DFT results

With DFT-r2SCAN, we obtain for AlGa2BN4 in #8 a direction-averaged hole mass mh (harmonic mean) of 0.719 mₑ.

Calculations on LiNiY2Mg in #65 with optB86b-vdW yield a mean atomic volume of 22.8 Å3/atom.

In experiments on unstrained GaSb (sphalerite, F-43m), the density is 5.619 g/cm³. Calculations on wurtzite gallium(III) antimonide in #186 (-1% uniaxial strain parallel to [0001]) with DFT-PBE yield an a of 4.390 Å, a c of 7.148 Å, a mass density of 5.331 g/cm³, a nearest-neighbor distance averaged over all atoms of 2.685 Å, a shortest bond length from Ga to its first coordination sphere of 2.685 Å and a maximum distance from Ga to its first-shell neighbors of 2.686 Å.

Calculations on MoTaSe3Te in #156 with SCAN yield a density of states N(E) averaged over approximately EF ± 0.2 eV of 0.593 states/eV per atom.

With revTPSS, we obtain for CdPb4SeTe4 in #160 an E_f of -0.39 eV per atom.

In the lab, Rh3YB (Pm-3m) shows a = 4.168 Å (powder). Calculations on cubic perovskite Rh3YB with DFT-r2SCAN yield an a of 4.179 Å, a mass density of 9.296 g/cm³ and a nearest-neighbor distance averaged over all atoms of 2.262 Å.

Calculations on 3C-SiC in F-43m with DFT-PBE yield a ΔE (vs. R3m phase) of 0.57 meV atom⁻¹.

With rev-vdW-DF2, we obtain for ordered SnSe0.5Te0.5 in #38 (+3% biaxial strain parallel to (001)) an energy difference ΔE with respect to the unstrained lattice of 17.23 meV atom⁻¹ and an average of the two in-plane principal stresses (tension taken as positive) of 2.996 GPa.

With DFT (LDA), we obtain for Mo3NbS7Se in #156 a density of states N(E) averaged over approximately EF ± 0.4 eV of 0.191 states/eV per atom.

Calculations on Zr2HfBa3O9 in #65 with PBE0@PBE yield a calculated direct band gap of 6.058 eV.

Calculations on MoCaBa2O6 in #225 (+1.5% biaxial strain parallel to (001)) with HSE06@PBE yield a calculated band gap Eg of 3.79 eV.

With PET-OMat-S (machine-learned potential), we obtain for cubic caesium tin bromide in #221 a mean atomic volume of 41.1 Å3/atom.